Computed values

According to HSE12s, RhMn in Pm-3m (remark: doubtful) has a V/N of 15 Å3/atom. Experiment gives it a volume of 14.20 Å³/atom (diffraction). According to PBEsol, ordered In0.8Ga0.2P0.6As0.4 in R3m, no. 160 (+3% uniaxial deformation along [11-20]) has a V/N of 26 Å3/atom. According to SevenNet-0 (machine-learned potential), ordered Sn0.5Ge0.5Se in Cm, no. 8 has a V/N of 27 Å3/atom. At the r²SCAN level, the V-Mo-Cr compound V2MoCr in F-43m, no. 216 (+3% (001) biaxial strain) shows a V/N of 14 Å3/atom. At the rMS-RPBEl level, the Mn-Re-Rh-Al compound MnReRh4Al6 in I4/mmm, no. 139 shows a V/N of 14 Å3/atom. According to HSE06, copper mercury aluminum sulfide (CuHg2AlS4) in I-42m, no. 121 has a V/N of 22 Å3/atom. According to vdW-DF2, rhodium platinum copper telluride (RhPtCu2Te8) in C2/m, no. 12 has a V/N of 30 Å3/atom. According to r²SCAN, trichromium silicide in Pm-3n, no. 223 (-1% (111) biaxial strain) has a V/N of 11 Å3/atom. Measurements on unstrained Cr3Si (Pm-3n) find a volume of 11.81 Å³/atom (diffraction). According to CHGNet 0.3.0 (machine-learned potential), In2PbBr2I2 in C2/m, no. 12 (+1.6% (100) biaxial strain) has a V/N of 40 Å3/atom. According to PBEsol, scandium gallium aluminum nitride (ScGaAlN3) in Imm2, no. 44 (at 5 gigapascals) has a V/N of 9 Å3/atom. According to rigid-ion Morse (force field), calcium titanate-type magnesium aluminium oxide (+1% uniaxial deformation along [001]) has a V/N of 9 Å3/atom. Experimentally, unstrained MgAl2O4 (Fd-3m) has a volume of 9.45 Å³/atom (diffraction). At the AM05 level, HfCr2SiC4 in P3m1 shows a V/N of 11 Å3/atom. At the PBEsol level, CsCl-type cobalt monosilicide in Pm-3m, no. 221 shows a V/N of 10 Å3/atom. According to r²SCAN, Ge5S4Se in C2/m has a V/N of 20 Å3/atom. At the r2SCAN+D3(BJ) level, ordered HfS1.75Te0.25 in Pm, no. 6 shows a V/N of 24 Å3/atom. According to PET-MAD-S 1.6 (machine-learned potential), Cs2PbI2At2 in I4/mmm, no. 139 (at 1.5 gigapascals) has a V/N of 51 Å3/atom.